## orthorhombic AsIn5Sb4 (Imm2, No. 44)
PET-MAD-S 1.6 (machine-learned potential) results
remark: without LO-TO splitting
highest-frequency Γ mode without LO–TO splitting: 206 1/cm

## orthorhombic O3SnTi (Amm2, No. 38)
PET-OMAD-S (machine-learned potential) results
atomic volume: 12.4 Å³/atom

## molybdenum disulfide, atomically thin sheet, -1.5% uniaxial strain along a shortest lattice vector
PBEsol results
computed band gap Eg: 1.91 eV

## tetragonal Si7Sn3 (I-4m2, No. 119)
PET-OMAD-S (machine-learned potential) results
arithmetic mean of the Voigt and Reuss shear moduli: 29.39 GPa
aggregate Young's modulus Y (VRH): 77.24 GPa
elastic modulus C11: 113.0 GPa
elastic modulus C12: 41.19 GPa
elastic modulus C13: 53.87 GPa
elastic modulus C33: 99.82 GPa

## Ga2PAs (Pmn21), -2% biaxial strain in the (001) plane
mBJ results
remark: doubtful: the k-points may have missed a band edge, or a crossing of bands
average electron effective mass: 0.58 m_0

## lithium tetrachlorogallate, atomically thin sheet
r²SCAN results
E_vac − E_VBM: 8.23 eV

## monoclinic CHfNTi (Cm, No. 8)
PET-MAD-S 1.6 (machine-learned potential) results
arithmetic mean of the Voigt and Reuss shear moduli: 168.4 GPa
aggregate Young's modulus Y (VRH): 405.7 GPa
Poisson's ratio (Hill): 0.205
polycrystalline P-wave velocity: 6.906 km s⁻¹
speed of sound (shear waves, polycrystal): 4.208 km s⁻¹
θD from elastic constants: 621.9 K
lab value: CHfNTi (alloy, Fm-3m): Poisson's ratio 0.21 (sound velocity)

## PtS4Sn, atomically thin sheet
GLLB-SC results
computed smallest direct gap: 2.558 eV

## LaPtAl3 (I4mm)
PET-MAD-S 1.6 (machine-learned potential) results
formation energy: -0.94 eV/atom

## trigonal Cr5FeSe3Te3 (P3m1, No. 156)
PBEsol results
a: 3.838 angstrom
length of lattice vector c: 17.34 angstrom
theoretical density: 7.026 g cm⁻³
average nearest-neighbor distance: 2.606 angstrom
shortest bond length from Se to its first coordination sphere: 2.495 angstrom
longest Se bond length in the first coordination shell: 2.632 angstrom

## trigonal calcium zirconate (P3m1, No. 156)
SevenNet-l3i5+D3(BJ) (machine-learned potential) results
atomic volume: 12.7 Å³/atom
lab value: CaZrO3 (Pm-3m): volume 12.99 Å³/atom (diffraction)

## orthorhombic Fe2Mn2Ni3Pt (Amm2, No. 38), +1% uniaxial strain along [100], other dimensions held
PBEsol results
near-Fermi-level density of states (DOS, window half-width ≈ 0.2 eV): 0.973 states/eV per atom
spin polarisation near the Fermi level: -23.60 %
maximum local spin moment: 3.133 μ_B
strain energy per atom: 0.754 meV/atom
stress along the uniaxial loading direction (positive for tension): 2.848 GPa

## orthorhombic S3SnSr (Amm2, No. 38)
revPBE results
near-Fermi-level density of states (DOS, window half-width ≈ 0.2 eV): 0.275 states/eV per atom

## orthorhombic S8VW3 (Pmm2, No. 25), +1.6% uniaxial strain along [100]
LDA results
near-Fermi-level density of states (DOS, window half-width ≈ 0.4 eV): 0.234 states/eV per atom

## L12 titanium trialuminide
PBEsol results
Poisson's ratio (Hill): 0.227
polycrystalline P-wave velocity: 7.808 km s⁻¹
speed of sound (shear waves, polycrystal): 4.638 km s⁻¹
θD from elastic constants: 614.7 K
lab value: TiAl3 (I4/mmm): Poisson's ratio 0.196 (ultrasonic pulse echo), Debye temperature 681 K (single crystal, 295 K, from elastic constants, ultrasonic velocities)

## tetragonal O9SeW2 (P4/mmm, No. 123)
PBE results
atomic volume: 13.7 Å³/atom